With anisotropic Eliashberg theory in PBEsol, we obtain for Al2CaSrGe2 (P-6m2) a superconducting temperature by anisotropic Eliashberg theory of 0.9 K. When GaS (P63/mmc) is measured, the volume is 21.57 Å³/atom (diffraction). Calculations on GaS (C2/m) with r2SCAN+D4 yield a volume of 21.6 Å³ per atom. Calculations on NaSH (P63mc) with DD-RSH-CAM yield a theoretical band gap of 6.41 eV. Calculations on Al5CuMo2 (P-4m2) with r2SCAN yield a volume of 14.4 Å³ per atom. Calculations on double perovskite YBa2SbO6 with PBEsol yield a volume of 14.8 Å³ per atom. With r2SCAN, we obtain for AuSb8Te (R-3m) a width of the hyperbolic range of photon energy of 0.00 eV, a chroma C* of 0.00, a lightness L* of 96, a redness a* of 0.00, a yellowness b* of 0.00 and a least plasma energy over polarisations of 7.31 eV. Calculations on RbTlI3Br (I4mm) with r2SCAN yield a static permittivity of 13.9. With r2SCAN+rVV10, we obtain for TlZn2SbTe4 (P-3m1) a volume of 31.4 Å³ per atom. Calculations on TaSeS (P63mc) with r2SCAN, for the best-conducting or the mean polarisation yield an energy of the lowest plasmon for the best-conducting or the mean polarisation of 21.62 eV. Calculations on K2RhCl5·H2O (Pnma) with HSE06 yield a theoretical least direct gap of 3.11 eV. Measurements on SnCaN2 (R-3m) find a band gap of 2.3 eV (UV-vis diffuse reflectance). With DD-r2SCANH with spin-orbit coupling, we obtain for SnCaN2 (P63/mmc) a theoretical band gap of 2.97 eV. With PBEsol, we obtain for rock-salt MgSe (Fm-3m) a net moment of 0.00 μB per atom. With HSE06, we obtain for Ga3SbSe2Br2 (Imm2) an energy above competing phases of 28 meV/atom. Calculations on InCaCl4 (C2/m) with r2SCAN+rVV10, averaged at 300 K yield a mean hole mass of 2.17 mₑ. Calculations on SrBaAs2 (P63/mmc) with r2SCAN+rVV10 yield a density of 4.65 g/cm³, an energy above competing phases of 13 meV/atom and a cohesive energy of 3.86 eV/atom. Calculations on antifluorite Be2B with r2SCAN yield a least plasma energy over polarisations of 9.21 eV, a share of sunlight that a flat surface absorbs of 5 %, a plasmonic quality −ε1/ε2 at 633 nm of 9.87, a reflectance at 633 nm of 96 %, a contrast of the reflectance between polarisations at 633 nm of 0 points and a ratio of the second-greatest to the greatest of the three principal plasma energies of 1.